crystal & symmetry & theory & remark & result & measured \\
\hline
NdLi$_{3}$As$_{2}$ & P$\bar{3}$m1, #164 & G0W0 with the Wannier-Mott model (from r2SCAN) & estimated for the indirect exciton, with the direct one at 1.65 eV, and with the binding by the Wannier-Mott model; 4f levels left out & theoretical optical gap by G0W0 and the Bethe-Salpeter equation 0.87 eV & - \\
rhombohedral LaAlO$_3$ & R$\bar{3}$c & G0W0 with the Bethe-Salpeter equation (from r2SCAN) & estimated for the indirect exciton, with the direct one at 5.85 eV & theoretical optical gap by G0W0 and the Bethe-Salpeter equation 5.74 eV & band gap = 5.6 eV (single crystal, optical measurement) \\
Ac2MgHfS6 & P21/c & G0W0 with the Wannier-Mott model (from r2SCAN) & estimated for the indirect exciton, with the direct one at 3.50 eV, and with the binding by the Wannier-Mott model & theoretical optical gap by G0W0 and the Bethe-Salpeter equation 3.33 eV & - \\
trigonal MgSb$_2$O$_6$ & P321 & G0W0 with the Bethe-Salpeter equation (from r2SCAN) & estimated for the indirect exciton, with the direct one at 4.54 eV & theoretical optical gap by G0W0 and the Bethe-Salpeter equation 4.46 eV & MgSb2O6 (P42/mnm): optical gap = 4.05 eV (the middle of three measurements from 3.86 to 4.3 eV, at an unstated temperature) \\
rhombohedral LiZn$_2$Ta$_2$F$_{15}$ & R$\bar{3}$c & G0W0 with the Bethe-Salpeter equation (from r2SCAN) & - & theoretical optical gap by G0W0 and the Bethe-Salpeter equation 7.39 eV; energy of the lowest direct exciton by G0W0 and the Bethe-Salpeter equation 7.40 eV; theoretical binding energy of the exciton that the optical gap counts 1.50 eV & - \\
triclinic KTmZrSe$_4$ & P$\bar{1}$ & G0W0 with the Bethe-Salpeter equation (from r2SCAN) & 4f levels left out & theoretical optical gap by G0W0 and the Bethe-Salpeter equation 2.28 eV; energy of the lowest direct exciton by G0W0 and the Bethe-Salpeter equation 2.28 eV; theoretical binding energy of the exciton that the optical gap counts 0.27 eV & - \\
Sr4YBi2AlO12 & P-1 & G0W0 with the Bethe-Salpeter equation (from r2SCAN) & estimated for the indirect exciton, with the direct one at 3.14 eV & theoretical optical gap by G0W0 and the Bethe-Salpeter equation 3.03 eV & - \\
orthorhombic Ba$_2$Sr$_2$O(O$_2$)$_3$ & Pmma & G0W0 with the Bethe-Salpeter equation (from r2SCAN) & - & theoretical optical gap by G0W0 and the Bethe-Salpeter equation 4.51 eV; energy of the lowest direct exciton by G0W0 and the Bethe-Salpeter equation 4.51 eV; theoretical binding energy of the exciton that the optical gap counts 0.91 eV & - \\
Cd3ZnTe4 & P-43m & G0W0 with the Wannier-Mott model (from r2SCAN) & with the binding by the Wannier-Mott model & theoretical optical gap by G0W0 and the Bethe-Salpeter equation 1.87 eV; energy of the lowest direct exciton by G0W0 and the Bethe-Salpeter equation 1.87 eV & - \\
triclinic Y$_8$AgIn$_7$O$_{24}$ & P$\bar{1}$ & G0W0 with the Bethe-Salpeter equation (from r2SCAN) & - & theoretical optical gap by G0W0 and the Bethe-Salpeter equation 1.48 eV; theoretical binding energy of the exciton that the optical gap counts 0.94 eV & - \\
ZnBe4Se5 & P21 & G0W0 with the Wannier-Mott model (from r2SCAN) & estimated for the indirect exciton, with the direct one at 4.84 eV, and with the binding by the Wannier-Mott model & theoretical optical gap by G0W0 and the Bethe-Salpeter equation 4.53 eV & - \\
Er2O2(CN2) & P-3m1 & G0W0 with the Bethe-Salpeter equation (from r2SCAN) & 4f levels left out & theoretical optical gap by G0W0 and the Bethe-Salpeter equation 5.26 eV; energy of the lowest direct exciton by G0W0 and the Bethe-Salpeter equation 5.27 eV; theoretical binding energy of the exciton that the optical gap counts 0.75 eV & - \\
HfTiO4 & P-1 & G0W0 with the Bethe-Salpeter equation (from r2SCAN) & estimated for the indirect exciton, with the direct one at 4.40 eV & theoretical optical gap by G0W0 and the Bethe-Salpeter equation 4.28 eV & HfTiO4 (orthorhombic, Pbcn): optical gap = 3.42 eV (film, annealed, indirect allowed transition, XPS Hf:Ti 0.38:0.62, optical absorption) \\
orthorhombic Sc$_3$IrS$_6$ & Fdd2 & G0W0 with the Wannier-Mott model (from r2SCAN) & with the binding by the Wannier-Mott model & theoretical optical gap by G0W0 and the Bethe-Salpeter equation 2.38 eV; energy of the lowest direct exciton by G0W0 and the Bethe-Salpeter equation 2.38 eV & - \\
monoclinic LiMgCdGaO$_4$ & Pc & G0W0 with the Bethe-Salpeter equation (from r2SCAN) & - & theoretical optical gap by G0W0 and the Bethe-Salpeter equation 4.22 eV; energy of the lowest direct exciton by G0W0 and the Bethe-Salpeter equation 4.24 eV; theoretical binding energy of the exciton that the optical gap counts 0.35 eV & - \\
monoclinic Sc$_3$RhS$_6$ & C2/c & G0W0 with the Bethe-Salpeter equation (from r2SCAN) & - & theoretical optical gap by G0W0 and the Bethe-Salpeter equation 1.92 eV; energy of the lowest direct exciton by G0W0 and the Bethe-Salpeter equation 1.95 eV; theoretical binding energy of the exciton that the optical gap counts 0.40 eV & - \\